Cu2SnS2Se(110) surface (space group Cmc2_1), 17.3 Å film
functional: r2SCAN meta-GGA
γ_surf: 0.4 J/m2

LaZnPO(100) surface (space group P4/nmm), 12.0 Å film
functional: BEEF-vdW
calculated band gap: 1.2 eV
experiment: bulk LaZnPO (P4/nmm): band gap 1.5 eV (approximate)

wurtzite-stannite Cu2CdGeS4 (space group Pmn2_1), Br incorporated on the S sublattice (site 2 of 3), 1 in 16
functional: optPBE-vdW
remark: doubtful: it includes the strain energy of another functional's geometry
substitution energy E_sub: 0.8 eV

PtSn2 (space group P21/c), (100) surface, 12.1 Å film
functional: r2SCAN meta-GGA
D(E) averaged from about 0.2 eV below to about 0.2 eV above EF: 0.464 states/eV per atom

Zr6C3N (space group C2)
functional: PET-OMat-S (machine-learned potential)
polycrystalline shear modulus in the Voigt-Reuss-Hill approximation: 107.3 GPa
E_VRH: 262.2 GPa
maximum zone-centre phonon frequency ω_max of the modelled cell: 565.5 cm^-1
ΔE_mix vs. Immm Zr3N2 and Immm Zr3C2: -16.61 meV per atom
Poisson's ratio (Hill): 0.222
longitudinal wave speed cL in a polycrystal: 6.840 km/s

orthorhombic MgGeN2 (space group Pna21), Co substituting for Ge, 1 in 8
functional: DD-RSH-CAM
remark: doubtful: the run may have ended in a false, metastable or unconverged electronic or spin state
calculated widest DOS gap near the Fermi level EF: 2.985 eV
calculated energy gap between occupied and unoccupied states: 1.550 eV
total spin moment per cell: 3 μB
highest spin moment of any atom: 3.046 μB
experiment: MgGeN2 (Pna21): band gap 4.28 eV (film, optical transmittance)

HfNb2TiO8 (space group Pmm2), neutral Ti antisite on the Nb site (site 1 of 2), 24-atom cell, from the pure elements
functional: rMS-RPBEl
remark: doubtful: it includes the strain energy of another functional's geometry
energy of formation: -2.1 eV

TaNbP2 (space group Pc)
functional: DFT (PBEsol)
atomic volume: 16 Å³/atom

W6Ag(110) surface (space group C2/m), 8.1 Å film
functional: DFT (PBEsol)
WF: 4.2 eV

Ir2Rh(001) surface (space group I4_1/amd), 17.2 Å film
functional: optB88-vdW
D(E) averaged from about 0.2 eV below to about 0.2 eV above EF: 1.079 states/eV per atom

NbRhAu(110) surface (space group I4mm), 9.5 Å film
functional: HISS
remark: doubtful: it includes the strain energy of another functional's geometry
γ_surf: 1.7 J/m2

KLa2TaO6 (space group C2/m), S incorporated on the O sublattice (site 1 of 4), 1 in 24
functional: HSE06 hybrid DFT
substitution energy E_sub: 4.0 eV

NbCo4Al (space group F-43m), Ge substituting for Al, 1 in 4
functional: HSE06 hybrid DFT
D(E) averaged from about 0.4 eV below to about 0.4 eV above EF: 0.248 states/eV per atom
degree of spin polarisation around EF: -37.10 %
total spin moment per cell: 23.59 μB
highest spin moment of any atom: 1.987 μB

BPSe4 (space group I-4), neutral H at an interstitial site, 30-atom cell, from the pure elements
functional: SevenNet-0 (machine-learned potential)
energy of formation: 0.3 eV

RhCo5Ni2(100) surface (space group Pmmn), 4.0 Å film
functional: DFT (PBEsol)
γ_surf: 2.4 J/m2

MgCu2O4 (space group Imma), neutral vacancy on the Cu sublattice (4-fold site), 28-atom cell
functional: HSE06 hybrid DFT
D(E) averaged from about 0.4 eV below to about 0.4 eV above EF: 0.097 states/eV per atom
degree of spin polarisation around EF: -94.18 %
total spin moment per cell: 5 μB
highest spin moment of any atom: 0.846 μB

Sr2InRh3Sn4 (space group P-4m2), neutral In antisite on the Sn site (site 2 of 3), 30-atom cell
functional: OFR2
D(E) averaged from about 0.4 eV below to about 0.4 eV above EF: 0.610 states/eV per atom

MnAu2Sn6 (space group Immm)
functional: r2SCAN meta-GGA
atomic volume: 25 Å³/atom

GaAl4As2Sb3 (space group Cm)
functional: HSE06 hybrid DFT
ΔEf: -0.4 eV per atom

InAl3P4 (space group P-4m2), Sn substituting for In, 1 in 4
functional: LAK
remark: doubtful
total spin moment per cell: 0.456 μB
highest spin moment of any atom: 0.083 μB

TlFeSe2(100) surface (space group C2/m), 15.4 Å film
functional: DFT-LDA
remark: not the ground state; doubtful
WF: 4.2 eV

BaRhZn2 (space group R3m), (11-20) surface, 6.5 Å film
functional: r2SCAN meta-GGA
WF: 2.9 eV

Hf3Ni2Ge4 (space group C2/m)
functional: PET-OMat-S (machine-learned potential)
atomic volume: 16 Å³/atom

Sr2GeNAs (space group P21/m)
functional: r2SCAN meta-GGA
calculated band gap: 0.3 eV

TaNiGa (space group I4mm)
functional: PET-OMat-S (machine-learned potential)
atomic volume: 14 Å³/atom

ZrMn6GaGe5 (space group P-6m2), Al incorporated on the Ge sublattice (site 4 of 4), 1 in 15
functional: BEEF-vdW
remark: doubtful: it includes the strain energy of another functional's geometry
substitution energy E_sub: 0.1 eV

RuNi2Cu(11-20) surface (space group P-6m2), 7.7 Å film
functional: SevenNet-l3i5 (machine-learned potential)
γ_surf: 2.1 J/m2

Mo2VSe5Te (space group Cm), two-dimensional structure, 1 layer
functional: DFT-LDA
calculated band gap: 0.0 eV

Cu4As (space group I4/m)
functional: DFT (PBEsol)
D(E) averaged from about 0.2 eV below to about 0.2 eV above EF: 0.299 states/eV per atom

Cu3Ga3Se2Te4 (space group Cc), neutral Te-on-Se antisite (site 2 of 2), 24-atom cell
functional: HISS
calculated widest DOS gap near the Fermi level EF: 1.591 eV
calculated energy gap between occupied and unoccupied states: 1.591 eV

Ti2Pd2GaBi (space group I-42d)
functional: PET-OMat-S (machine-learned potential)
remark: without LO-TO splitting
ω_max(Γ): 255 cm^-1

MoIr8 (space group I4/mmm)
functional: PBEsol+DMFT
largest long-lived d-shell local moment in the paramagnetic state: 0.051 μB
maximum instantaneous local moment of a d shell: 1.747 μB
quasiparticle mass renormalization: 1.007